Computed values

DFT-r2SCAN gives RaSi7N10 (space group Pc) a nearest neighbours (Si–N) of 1.66 Å and a nearest neighbours (Ra–N) of 2.96 Å. DFT-r2SCAN predicts that PtZn5 (space group C2/m) has an interband ε2 (3 eV) of 11 and an interband ε2 (5 eV) of 8.2. DFT-r2SCAN predicts that BiCuSnS4 (space group Imma) has an elastic constant (C44) of 35.3 GPa, an elastic constant (C55) of 29.6 GPa and an elastic constant (C66) of 21.0 GPa. DFT-HSE06 predicts that monocalcium phosphate (space group P-1) has a computed band gap of 7.02 eV. DFT-r2SCAN predicts that CsH2 (space group C2/m) has a volume of 25.9 Å³ per atom. DFT-r2SCAN predicts that Sc2NiIn2Sn4 (space group Cmmm) has an interband ε2 (0.5 eV) of 69, an interband ε2 (0.75 eV) of 50, an interband ε2 (1 eV) of 39, an interband ε2 (1.25 eV) of 35, an interband ε2 (1.5 eV) of 29 and an interband ε2 (2 eV) of 20. DFT-r2SCAN gives EuGaGe (space group P6_3/mmc) a reflectance (450 nm) of 44 %, a reflectance (550 nm) of 47 %, a reflectance (633 nm) of 47 % and a reflectance (650 nm) of 47 %. DFT-r2SCAN predicts that KNbSi2O7 (space group P4bm) has a volume of 14.2 Å³ per atom. Experiment gives KNbSi2O7 (P4bm) a volume of 14.13 Å³/atom (diffraction).